Computed values

Within DFT (PBE), CuPt-ordered In2AsSb(11-20) surface (9.1 Å film) is found to have an electron affinity of 4.1 eV.
A neutral Ge vacancy (V_Ge) (site 2 of 3) in Ge3Si3N8 in Pm (42-atom cell, from the pure elements) was studied in DFT (PBE), where its defect formation energy equals 8.6 eV.
CaMg2Bi2(0001) surface in P-3m1 (7.6 Å film) was studied in DFT (PBEsol), where its surface energy equals 0.6 J/m².
Within HSEsol, zirconium titanate in I-4m2 is found to have a calculated smallest direct gap of 4.029 eV. In the lab, ZrTiO4 (alloy, Pbcn) shows a band gap of 3.65 eV (diffuse reflectance at room temperature).
Within DFT (PBE), cubic gallium mononitride(110) surface (6.4 Å film) is found to have a surface energy of 1.7 J/m².
Pb incorporated on the Al sublattice (Pb_Al) (site 3 of 5) in Al5P2As3 in R3m (1 in 15) was studied in r2SCAN meta-GGA (remark: doubtful), where its net spin moment of the cell equals 0.250 μB and its largest spin moment on one atom equals 0.027 μB.
Ga substituting for Ti in a sheet of ZrTiP2Cl2 (1 in 6) was studied in r2SCAN+D3(BJ) (remark: doubtful: it includes the strain energy of another functional's geometry), where its substitution energy equals 2.2 eV.
Neutral H in an interstitial position (H_i) in InGa4Sb5 in Cm (30-atom cell, from the pure elements) was studied in PBE+D3(BJ) (remark: doubtful: it includes the strain energy of another functional's geometry), where its defect formation energy equals 1.4 eV.
Within PET-OMAD-S (machine-learned potential), Nb4As3P(010) surface in Cm (5.1 Å film) is found to have a surface energy of 2.5 J/m².
In3PAsSb(100) surface in Imm2 (11.1 Å film) was studied in r2SCAN meta-GGA (remark: doubtful: it includes the strain energy of another functional's geometry), where its surface energy equals 0.5 J/m².
Within DFT (PBEsol), cubic vanadium(IV) carbide is found to have a lattice constant a of 4.118 Å. Measurements on it find a = 4.16 Å.
A neutral Al antisite on the Ru site (Al_Ru) in Heusler NbRu2Al (32-atom cell, from the pure elements) was studied in r2SCAN meta-GGA, where its defect formation energy equals 1.7 eV.